DFT results

monoclinic Cd3SnSSe3 (Cm, No. 8) | PBEsol | density 6.658 g/cm³ | mean distance to the nearest neighbour 2.774 Å | lattice constant a 13.23 Å | lattice constant b 4.011 Å | lattice constant c 6.921 Å | β of the conventional cell 100.2 °
monoclinic SrTa2Sb2O11 (Cm, No. 8) | PBEsol | electron effective mass 0.49 electron masses
Cd3PtGa3Ge2 (P-62m), on the lattice of Mg3PtGa3Ge2 | r2SCAN (remark: doubtful) | density of states within about 0.2 eV of the Fermi level 0.327 states/eV per atom
Cs2UO2Cl4 (C2/m), +1.5% biaxial strain in the (001) plane | PBEsol (remark: without LO-TO splitting) | highest zone-center phonon 886 cm⁻¹; vs experiment: unstrained Cs2UO2Cl4 (C2/m): highest zone-centre phonon 922 cm⁻¹ (infrared spectroscopy)
rhombohedral Rb2KCu3Sb2 (R-3m, No. 166) | r2SCAN+D3(BJ) | computed band gap 1.5 eV
trigonal Cs2TaCl6 (P-3m1, No. 164), in the Cs2TaBr6 lattice | r2SCAN | density of states within about 0.2 eV of the Fermi level 1.411 states/eV per atom
tetragonal ordered In0.5Ga0.375Al0.125P (P-4m2, No. 115) | PBEsol | onset of strong absorption (10 per μm) 2.232 eV | reflectance at 589 nm 35.55 % | refractive index at 589 nm 3.915 | extinction coefficient at 193 nm 2.744
rhombohedral BiAlO3, +2% biaxial (10-10) strain at constant perpendicular cell length | GW (G0W0 from HSE06) (remark: doubtful: the step to a band edge, which was taken from another method's bands, may not hold here) | computed band gap 4.3 eV
tetragonal HfRh4In2Si (P4/mmm, No. 123) | optB88-vdW | computed band gap 0.0 eV
tetragonal PbGe4SiN8 (I-4, No. 82), uniaxial strain ∥ [001]: -0.8% | PET-OMat-S (machine-learned potential) | volume 12 Å³ per atom
EuPd5 (F-43m) | mBEEF | computed band gap 0.0 eV
rhombohedral Hf2NiAl3 (R-3m, No. 166) | HSE06 | elastic constant C33 279.7 GPa | elastic constant C44 92.02 GPa | Poisson's ratio (Hill average) 0.218 | longitudinal speed of sound in a polycrystal 5.583 km/s | transverse speed of sound in a polycrystal 3.353 km/s | elastic Debye temperature 436.2 K
cubic MgHf3N (Pm-3m, No. 221) | HSE06 | density of states within about 0.2 eV of the Fermi level 0.429 states/eV per atom
tetragonal ZrAu4 (I4/m, No. 87), +2% (001) biaxial strain | EAM (force field) | energy relative to the unstrained cell 0.498 meV/atom | mean in-plane stress, positive in tension 0.126 GPa
monoclinic RuInO4 (P2_1/c, No. 14) | PBEsol (remark: doubtful) | formation energy -1.2 eV per atom
triclinic Pb4H6Cl10Si4 (P-1, No. 2), uniaxial strain ∥ [100]: -3.6% | rVV10 | volume 25 Å³ per atom
triclinic C32H34N2O2S2 (P-1, No. 2), pressurized to 4.5 GPa | r2SCAN+D3(BJ) | lowest optical phonon at the zone centre (negative if imaginary) 57.94 cm⁻¹
RbCl3 (R-3m) | HSE06 | computed smallest direct gap 4.246 eV
trigonal CsHgAlCl6 (P312, No. 149) | r2SCAN (remark: doubtful) | hole mass (harmonic mean over directions) 5.453 m_e
MgBeHg4S6 (Cm) | PBEsol | computed smallest direct gap 0.680 eV
Al2S3 (I41md) | mBEEF | computed smallest direct gap 4.013 eV; vs experiment: Al2S3 (P61): band gap 4.1 eV
orthorhombic TaSe5 (Cmcm, No. 63), pressurized to 3 GPa | r2SCAN+D3(BJ) | longest distance from Se to its first shell of neighbours 2.623 Å | change in volume -7.717 %
tetragonal Sn3Te (P4/mmm, No. 123) | rMS-RPBEl | reflectance at 589 nm 82.84 % | refractive index at 589 nm 1.739 | extinction coefficient at 589 nm 5.748 | refractive index at 193 nm 0.843 | extinction coefficient at 193 nm 2.216
cubic MgMnF6 (Fm-3m, No. 225), 90° magnetic spiral | HSE12 | largest spin moment on one atom 2.520 μB
monoclinic SnGa4S7 (Pc, No. 7) | r2SCAN | hole mass (harmonic mean over directions) 1.466 m_e
cubic AlYAg2 (Fm-3m, No. 225) | HSE06 | density of states within about 0.2 eV of the Fermi level 0.276 states/eV per atom | mean Fermi velocity 8.611 10⁵ m/s
tetragonal La3Cu2 (I4/mmm, No. 139) | HSE06 | computed band gap 0.0 eV
Al2PAs (P-4m2) | PBEsol+D3(BJ) | lowest optical phonon at the zone centre (negative if imaginary) 107.9 cm⁻¹
monoclinic lanthanum zirconate (La2Zr2O7) (C2/m, No. 12) | r2SCAN | volume 18 Å³ per atom; vs experiment: La2Zr2O7 (Fd-3m): volume 14.26 Å³/atom (diffraction)
Ac2S2Te (P-3m1) | PET-OMat-S (machine-learned potential) | lowest optical phonon at the zone centre (negative if imaginary) 56.13 cm⁻¹
tetragonal Co4AgAl5 (P4/mmm, No. 123) | MACE-MPA-0 (machine-learned potential) | volume 12 Å³ per atom
orthorhombic Pb2GeMgTe4 (Cmmm, No. 65), pressurized to 4 GPa | r2SCAN | lattice constant a 8.680 Å | lattice constant b 12.26 Å | lattice constant c 4.350 Å | density 7.332 g/cm³ | mean distance to the nearest neighbour 3.051 Å | shortest distance from Pb to its first shell of neighbours 3.064 Å